Computed values

According to a study of an altermagnet's splitting in HSE06 (with r2SCAN's k-mesh correction), AgMnTeI (space group Cc) (remark: from a coarse k-mesh) has a mean altermagnetic splitting in HSE06 of 0.075 eV. At the DFT-HSE06 level, NaB2CN (space group Pbcm, no. 57) shows a calculated band gap of 1.61 eV. According to DFT-HSE06, Li2BO2F (space group Pmc21) has a formation energy of -2.66 eV per atom. According to DFT-PBE, rock-salt NbC (space group Fm-3m, no. 225) has a calculated band gap of 0.00 eV. In experiments on it, the band gap is 0 eV (a metal, no gap). At the DFT-HSE06 level, Li3AuO4 (space group Cmmm) shows a calculated least direct gap of 1.63 eV. According to DFT-HSE06, NbI2Cl (space group C2/m, no. 12) has a calculated band gap of 1.10 eV. At the DFT-HSE06 level, CsLi2TaS4 (space group I-42m, no. 121) shows a calculated least direct gap of 3.49 eV. According to r2SCAN+U, BiCrO4 (space group P6222, no. 180) has a density of 5.38 g/cm³, an energy above competing phases of 130 meV/atom and a states at Fermi level of 0.08 per eV per atom. According to r2SCAN+U, NaMo2O4 (space group P2/m) has a volume of 13.5 Å³ per atom. According to r2SCAN+rVV10, Th2N2Te3 (space group Immm, no. 71) has a volume of 25.7 Å³ per atom. According to r2SCANh, c-BN has a calculated band gap of 5.76 eV. As measured, it has a band gap of 6.4 eV (zincblende, 300 K). According to r2SCAN+rVV10, KIn4Cl5 (space group P-1) has a formation energy of -1.22 eV per atom.